Computed values

* HfTiCu in P4/nmm: DFT-PBEsol bulk modulus B<sub>0</sub> 133 GPa
* Be<sub>2</sub>Zn<sub>3</sub>Se<sub>3</sub>TeS in Cm: DFT-PBEsol formation enthalpy -0.67 eV/atom
* B<sub>4</sub>PAs<sub>2</sub>Sb in R3m, (11-20) plane strained biaxially by -0.5%: DFT-HSE06 lattice strain perpendicular to the (11-20) planes 0.150 %
* Heusler HfPd<sub>2</sub>Al: DFT-PBEsol cell volume per atom 16.0 Å3/atom
* LaSc<sub>2</sub>AlN<sub>4</sub> in Pmmm: DFT-r2SCAN formation enthalpy -1.55 eV/atom
* AlGa<sub>3</sub>Se<sub>6</sub> in Cm: DFT-HSE06 theoretical band gap E<sub>g</sub> 2.80 eV
* Ti<sub>2</sub>Si in P6<sub>3</sub>/mmc: DFT (LDA) cell volume per atom 14.3 Å3/atom
* Cs<sub>3</sub>SbTe<sub>3</sub> in R3m: GW (G0W0@r²SCAN) theoretical band gap E<sub>g</sub> 2.45 eV
* Al4PAs2Sb in I-4: DFT-PBEsol (remark: without LO-TO splitting) top zone-centre optical mode 390 cm^-1
* WNi2Al in P4/mmm: DFT-r2SCAN formation enthalpy -0.27 eV/atom
* cubic double perovskite Sr<sub>2</sub>AlTaO<sub>6</sub>, [001] axis strained by +2.4%, remaining dimensions unchanged: DFT-r2SCAN lowest ω<sub>opt</sub>(Γ) (< 0 if imaginary) 10.77 cm^-1
* La<sub>4</sub>Al<sub>3</sub>GaO<sub>12</sub> in P-1: r²SCAN+rVV10 (remark: doubtful) directionally averaged hole effective mass (harmonic mean) 1.535 m₀
* Na4Ag2PSb in Amm2: MS1 electron effective mass m* 0.27 m₀
* MgCu<sub>2</sub>SnSe<sub>3</sub>Te in Cm: SevenNet-l3i5 (machine-learned potential) lowest ω<sub>opt</sub>(Γ) (< 0 if imaginary) 48.80 cm^-1
* BaAgIn<sub>2</sub> in R3m: PET-OMAD-S (machine-learned potential) cell volume per atom 29.8 Å3/atom
* Sr2NbO4 in I4/mmm, at 10 GPa: DFT-r2SCAN cell volume per atom 13.7 Å3/atom
* In3PAs2 in P63mc: HSEsol theoretical smallest direct gap 0.581 eV; vs expt.: In3PAs2 (alloy, F-43m): band gap = 0.7 eV (0 K, transmission edge and photoluminescence)
* Sr2Mg2SiGe in P4mm, -0.75% uniaxial strain along [110]: DFT-r2SCAN cell volume per atom 25.9 Å3/atom
* LiInS<sub>2</sub> in R3m: PET-OMat-S (machine-learned potential) C<sub>44</sub> 11.08 GPa, Poisson's ratio (Voigt–Reuss–Hill average) 0.296, longitudinal wave speed c<sub>L</sub> in a polycrystal 3.985 km/s, transverse sound velocity v<sub>t</sub> of the polycrystalline aggregate 2.147 km/s, θ<sub>D</sub> from elastic constants 249.3 K
* NaTlCaS<sub>2</sub> in C2/m: BEEF-vdW cell volume per atom 26.9 Å3/atom
* Au<sub>3</sub>NbS<sub>3</sub>Te in R3m: PBEsol+DMFT max. long-lived d moment (PM state) 0.036 μB, largest unscreened (instantaneous) d-shell local moment 1.682 μB
* TiPtCu in P4/nmm: PET-MAD-S 1.6 (machine-learned potential) (remark: without LO-TO splitting) top zone-centre optical mode 269 cm^-1
* tetragonal CaWO<sub>4</sub>, [001] axis strained by +2%, remaining dimensions unchanged: DFT-r2SCAN nearest-neighbor distance averaged over all atoms 1.903 Å, minimum first-shell coordination distance d<sub>min</sub> of Ca 2.473 Å, d<sub>max</sub> from Ca to its first coordination shell 2.475 Å
* Ir<sub>2</sub>CdGa in P4/mmm: DFT-r2SCAN cell volume per atom 15.2 Å3/atom
* Ba<sub>2</sub>Sr<sub>2</sub>P<sub>2</sub>O in I4/mmm: DFT-PBEsol theoretical band gap E<sub>g</sub> 0.50 eV
* Cd<sub>4</sub>SSe<sub>3</sub> in R3m, (0001) plane strained biaxially by +1%: HISS theoretical smallest direct gap 1.956 eV, elastic strain energy 1.665 meV atom⁻¹, mean in-plane stress σ<sub>∥</sub> (positive = tensile) 0.960 GPa
* Ga<sub>3</sub>Al<sub>3</sub>Sb<sub>4</sub>As<sub>2</sub> in P3m1: DFT-PBEsol lowest ω<sub>opt</sub>(Γ) (< 0 if imaginary) 30.33 cm^-1, directionally averaged lattice thermal conductivity κ<sub>L</sub> at 300 K 21.64 W/mK, lattice thermal conductivity perpendicular to the c axis at 300 K 24.50 W/mK, average κ<sub>L</sub> at 300 K (isotopically pure) 21.96 W/mK
* GaAl<sub>2</sub>N<sub>3</sub> in Immm, (010) plane strained biaxially by -0.75%: MACE-MPA-0 (machine-learned potential) cell volume per atom 8.8 Å3/atom
* wurtzite BeO, (11-20) plane strained biaxially by +0.75%: Tersoff (force field) elastic strain energy 1.328 meV atom⁻¹, mean in-plane stress σ<sub>∥</sub> (positive = tensile) 3.793 GPa
* Ge<sub>2</sub>BiGaTe<sub>5</sub> in Cm: DFT-HSE06 formation enthalpy -0.11 eV/atom
* Pb3CdTe2S2 in Pmmm: MN12-SX theoretical band gap E<sub>g</sub> 0.81 eV
* Cs<sub>2</sub>Pb<sub>2</sub>I<sub>2</sub>Cl<sub>3</sub>Br in Amm2, strained +1.8% in shear between [100] and [001]: DFT-r2SCAN (remark: without LO-TO splitting) top zone-centre optical mode 217 cm^-1